Simulation summary

- Ti6MoWFe4 (space group I4/mmm, tetragonal): MACE-MPA-0 (machine-learned potential) bulk modulus B0 181 GPa
- eta-Nb3Cr3C, Ta_Nb, on 1 of 12 sublattice sites: HSE06 (remark: doubtful: the average over energy may be far from the value at the Fermi level itself, and can even change the other way) average DOS within approximately ±0.4 eV of the Fermi level 0.334 states/eV per atom
- GaAl2PAs2(001) surface (space group Immm, orthorhombic), film 11.3 angstroms in thickness: optB88-vdW average DOS within approximately ±0.2 eV of the Fermi level 0.285 states/eV per atom
- ZrAgAl(11-20) surface (space group P6_3/mmc, hexagonal), film 9.1 angstroms in thickness: r²SCAN work function Φ 4.3 eV
- awaruite (Ni3Fe), (311) face, film 6.3 angstroms in thickness: PBEsol surface energy 2.8 J/m^2
- LaAlPbGe (space group P3m1, trigonal): OFR2 average DOS within approximately ±0.4 eV of the Fermi level 0.472 states/eV per atom
- Cu2Ti3CrS8 (space group R-3m, rhombohedral), Cu_Ti^0, 28-atom cell, chemical potentials of the pure elements: PET-OMat-S (machine-learned potential) (remark: not the ground state) defect formation enthalpy ΔHf 3.8 eV
- Co2NiAl3 (space group P4/mmm, tetragonal), N_i^0, 24-atom cell, chemical potentials of the pure elements: r²SCAN defect formation enthalpy ΔHf 1.7 eV
- beta-Li3TaO4, Re_Ta, on 1 of 4 sublattice sites: HSE06 calculated widest gap in the density of states around EF 2.358 eV, calculated electronic gap between occupied and empty levels 1.879 eV, net spin magnetic moment per cell 2 μ_B [observed: undoped Li3TaO4 (C2/c): smallest direct gap = 4.85 eV (diffuse reflectance)]
- Ni6BSn2(111) surface (space group Fm-3m, cubic), film 8.7 angstroms in thickness: r²SCAN+rVV10 average DOS within approximately ±0.2 eV of the Fermi level 0.598 states/eV per atom
- Hf2TiS5Se (space group Cm, monoclinic), 2D form, N = 3 layers: HSE06+D3 VBM depth below vacuum 6.5 eV
- Ga4TeSe3 (space group Pmn21), Al substituting for Ga (site 3 of 4), 1 in 16: HSE06+D3(BJ) calculated widest gap in the density of states around EF 1.442 eV, calculated electronic gap between occupied and empty levels 1.442 eV
- PtS2 (space group R-3m, rhombohedral), 2D form, N = 3 layers: HSEsol calculated E_gap 1.7 eV [observed: PtS2 (1T layered, P-3m1): band gap = 1.03 eV (few layers, film, 3.8 nm, 77 K, STS)]
- Ga2AlSb3 (space group P31m, trigonal), Pb_Al, on 1 of 6 sublattice sites: N12 (remark: doubtful) ΔE_sub 0.9 eV
- Ge6As4SbP (space group Cm, monoclinic): HSE06+D3 density ρ 5.052 g/cm^3, ⟨dNN⟩ 2.436 angstrom, unit-cell parameter a 16.25 angstrom, b-axis lattice constant 3.799 angstrom, c-axis length 9.743 angstrom, conventional unit cell angle β 104.0 degrees
- CoPtCu (space group I4mm, tetragonal): EAM (force field) volume 12 Å^3/atom
- Ba2MgSn2 (space group C2/m, monoclinic): PET-OMat-S (machine-learned potential) volume 36 Å^3/atom
- MgSnPb3Se5 (space group Cm): HSE06 density ρ 7.047 g/cm^3, ⟨dNN⟩ 2.866 angstrom, unit-cell parameter a 14.17 angstrom, b-axis lattice constant 4.242 angstrom, c-axis length 10.45 angstrom, conventional unit cell angle β 119.5 degrees
- RhPd4 (space group R-3m): r²SCAN unit-cell parameter a 2.754 angstrom, c-axis length 33.49 angstrom
- RhCoAl2(110) surface (space group Fm-3m, cubic), film 4.1 angstroms in thickness: r²SCAN surface energy 2.3 J/m^2
- Pd2AuCu3 (space group P4/mmm, tetragonal), Pt_Pd, on 1 of 8 sublattice sites: r²SCAN ΔE_sub -0.1 eV
- Co2FeAl (space group Fm-3m, cubic), Sn_Co, on 1 of 16 sublattice sites: MS-PBEl average DOS within approximately ±0.4 eV of the Fermi level 0.300 states/eV per atom, spin polarisation near the Fermi level 25.01 %, net spin magnetic moment per cell 41.09 μ_B, largest local magnetic moment (spin contribution) 2.888 μ_B
- Zr2Pt2GeSi (space group R3m, rhombohedral): MACE-MPA-0 (machine-learned potential) bulk modulus B0 173 GPa
- Mn2Pd4InSn (space group R-3m), neutral Sn-on-Pd antisite (next to 1 In, 4 Mn and 3 Sn), 32-atom cell: PBEsol average DOS within approximately ±0.4 eV of the Fermi level 0.478 states/eV per atom, spin polarisation near the Fermi level -30.75 %, net spin magnetic moment per cell 32.72 μ_B, largest local magnetic moment (spin contribution) 3.926 μ_B